Calculated properties

DFT-LDA run on Zn5Se4Te (R3m), (11-20) surface, 4.0 Å film finished: E_vac − E_CBM = 3.5 eV
DFT (PBEsol) run on Sn₂HfS₅Se, phosphorus-on-sulfur substitution (site 3 of 5) in a sheet, 10% P substitution (remark: doubtful) finished: net spin magnetic moment per cell = 0.333 μ_B, largest local magnetic moment (spin contribution) = 0.061 μ_B
GFN1-xTB (tight binding) run on Ge2Si4C (Cm), Ga substituting for Ge (next to 2 Ge and 2 Si), 25% Ga finished: average DOS within approximately ±0.4 eV of the Fermi level = 0.170 states/eV per atom
PBE+D3(BJ) run on Zn₅MgO₆ (P31m) (remark: doubtful: it includes the strain energy of another functional's geometry) finished: formation energy per atom = -1.6 eV atom⁻¹
MACE-MPA-0 (machine-learned potential) run on InBP₂ (P3m1), (112̄0)-oriented surface, 3.6 Å thick finished: surface energy = 0.1 J m-2
PBE+D3(BJ) run on SnTiF₈ (Cmmm) (remark: doubtful) finished: m_h* (harmonic average over directions) = 3.508 mₑ
DFT (PBEsol) run on In₄Au (C2/m), (100)-oriented surface, 9.1 Å thick finished: surface energy = 0.5 J m-2
r2SCAN meta-GGA run on Th2CeO6 (Immm) finished: unit cell dimension a = 3.928 Å, b-axis length = 5.549 Å, lattice constant c = 11.76 Å, D_calc = 9.069 g cm⁻³, mean nearest-neighbour distance = 2.385 Å, shortest interatomic contact = 2.375 Å
r2SCAN meta-GGA run on NiFe₂MnB₂ (Fmm2) finished: average DOS within approximately ±0.4 eV of the Fermi level = 0.520 states/eV per atom, spin polarization ratio near the Fermi energy = -11.14 %, largest local magnetic moment (spin contribution) = 2.573 μ_B
DFT (PBEsol) run on Ga₃As₂Sb (Imm2), (010)-oriented surface, 12.4 Å thick finished: surface energy = 0.7 J m-2
DFT (PBE) run on HfTiIr2Si4 (Pm), Pt substituting for Ir (site 1 of 2), 1 in 8 finished: average DOS within approximately ±0.4 eV of the Fermi level = 0.487 states/eV per atom
r2SCAN meta-GGA run on Sn₂GeTe₂Se₄, free-standing 2D crystal (remark: doubtful: it includes the strain energy of another functional's geometry) finished: formation energy per atom = -0.2 eV atom⁻¹
HSE06@PBE run on low quartz (SiO₂), (0001)-oriented surface, 7.4 Å thick finished: E_vac − E_CBM = 4.5 eV [observed: SiO2 (amorphous): electron affinity 0.9 eV (300 K, approximate)]
DFT (PBEsol) run on CuNa₂F₄ (P2₁/c), neutral fluorine monovacancy (3-fold site), pure-element reservoirs, 28-atom supercell finished: E_f = 3.2 eV
PET-MAD-S 1.6 (machine-learned potential) run on CuPt-ordered In2SbAs (R3m), (11-20) surface, 6.7 Å film finished: surface energy = 0.5 J m-2
DFT (PBE) run on PbSr (P2₁/m) finished: unit cell dimension a = 5.121 Å, b-axis length = 4.691 Å, lattice constant c = 6.719 Å, D_calc = 6.559 g cm⁻³, mean nearest-neighbour distance = 3.326 Å, mean interatomic distance between strontium and its 9 nearest neighbouring atoms = 3.689 Å
optB86b-vdW run on B2 AlNi (Pm3̄m), (110)-oriented surface, 6.1 Å thick finished: work function = 4.9 eV [observed: work function 4.8 eV (single crystal, (110) face)]
rev-vdW-DF2 run on MoWTeSe₃, free-standing 2D crystal (remark: doubtful: it includes the strain energy of another functional's geometry) finished: enthalpy of mixing from the two-dimensional end members WMoSe₄ and WMoTe₄ of the same structure type = 9.329 meV/atom
DFT (PBE) run on AlGaO₃ (R3c), (112̄0)-oriented surface, 4.9 Å thick finished: surface energy = 1.5 J m-2
DFT (PBEsol) run on SnGe (P3m1), antimony-on-germanium substitution (site 1 of 3), 1 out of 12 finished: substitution energy = 0.3 eV
DFT (PBE) run on GeSi₃O₈ (C2), neutral oxygen monovacancy (site 4 of 4), pure-element reservoirs, 24-atom supercell finished: E_f = 5.0 eV
HSE06@PBE run on LuF₃ (P3̄m1), (101̄0)-oriented surface, 13.2 Å thick finished: theoretical minimum vertical band gap = 9.908 eV
DFT (PBE) run on Nb5VN3 (Cm) finished: cell volume per atom = 13 Å^3/atom
r2SCAN meta-GGA run on InGaTeSe, sheet finished: enthalpy of mixing from the two-dimensional end members InGaSe₂ and InGaTe₂ of the same structure type = 10.39 meV/atom
r2SCAN+D3(BJ) run on SnCu₃ (P6₃/mmc), (0001)-oriented surface, 10.8 Å thick finished: work function = 4.7 eV
r2SCAN meta-GGA run on Ni₄LaNaSi₂ (P6̄m2), neutral nickel monovacancy (site 2 of 2), supercell of 32 atoms finished: average DOS within approximately ±0.4 eV of the Fermi level = 0.597 states/eV per atom
DFT (PBEsol) run on Sr₄Se₃S (Pm3̄m), neutral sulfur interstitial, pure-element reservoirs, 32-atom supercell (remark: doubtful: it includes the strain energy of another functional's geometry) finished: E_f = 0.6 eV
DFT (PBE) run on AlN (Fm-3m) finished: theoretical largest E_g near the Fermi energy = 4.501 eV, theoretical HOMO-LUMO energy gap ΔE_HL = 4.501 eV [observed: AlN (wurtzite, P63mc): band gap 6.2 eV (298 K)]
PW91 run on beta-TaNO (P21/c), (010) surface, 10.1 Å film (remark: doubtful: it includes the strain energy of another functional's geometry) finished: surface energy = 3.0 J m-2
DFT (PBEsol) run on Al₃CuPtTi (Amm2), (010)-oriented surface, 3.7 Å thick finished: surface energy = 1.9 J m-2
optB86b-vdW run on ScGaN2 (P3m1), (11-20) surface, 10.1 Å film (remark: doubtful: it includes the strain energy of another functional's geometry) finished: surface energy = 1.6 J m-2
DFT (PBEsol) run on Al₂AsP (Pmc2₁) finished: cell volume per atom = 22 Å^3/atom